When Zr$_2$VFe$_3$ [R$\bar{3}$m, No. 166] (at 12 GPa) is calculated with r²SCAN (remark: doubtful), the lowest optical phonon at the zone centre (negative if imaginary) is 169.0 cm⁻¹.

When LaScO$_3$ [R$\bar{3}$, No. 148] (on the lattice of LaLuO3) is calculated with PBEsol, the lowest optical phonon at the zone centre (negative if imaginary) is 107.0 cm⁻¹, the mean electronic relative permittivity is 4.768, the long-wavelength refractive index (mean over directions) is 2.183 and the birefringence (extraordinary less ordinary index) is -0.059. Experiment gives LaScO3 (Pnma) a refractive index of 2.11 (film, ellipsometry at 400 nm).

When AuBiS$_2$ [R$\bar{3}$m, No. 166] (+1.5% biaxial strain in the (0001) plane, other dimensions held) is calculated with HSE06, the lowest optical phonon at the zone centre (negative if imaginary) is 32.28 cm⁻¹.

When LaNiBN [P4/nmm, No. 129] is calculated with PET-OMAD-S (machine-learned potential), the lowest optical phonon at the zone centre (negative if imaginary) is 48.68 cm⁻¹.

We ran r²SCAN on Li2SnI4 [C2/m] and found that its lowest optical phonon at the zone centre (negative if imaginary) is 26.93 cm⁻¹, its mean electronic relative permittivity is 4.439 and its long-wavelength refractive index (mean over directions) is 2.107.

We ran r²SCAN on KAlTe$_2$ [I4/mcm, No. 140] and found that its lowest optical phonon at the zone centre (negative if imaginary) is 59.33 cm⁻¹, its mean lattice thermal conductivity at 300 K is 1.916 W/(m K), its lattice thermal conductivity across the c axis at 300 K is 0.840 W/(m K), its lattice thermal conductivity along the c axis at 300 K is 4.069 W/(m K) and its mean lattice thermal conductivity at 300 K with a single isotope of each element is 1.939 W/(m K).

When RuPd$_2$NiGe$_2$ [P$\bar{4}$m2, No. 115] (+1% uniaxial strain along [001]) is calculated with PBEsol, the lowest optical phonon at the zone centre (negative if imaginary) is 83.83 cm⁻¹.

When CdCN$_2$ [R$\bar{3}$m, No. 166] is calculated with r²SCAN, the lowest optical phonon at the zone centre (negative if imaginary) is 194.4 cm⁻¹, the mean electronic relative permittivity is 4.143, the long-wavelength refractive index (mean over directions) is 2.035 and the birefringence (extraordinary less ordinary index) is 0.648.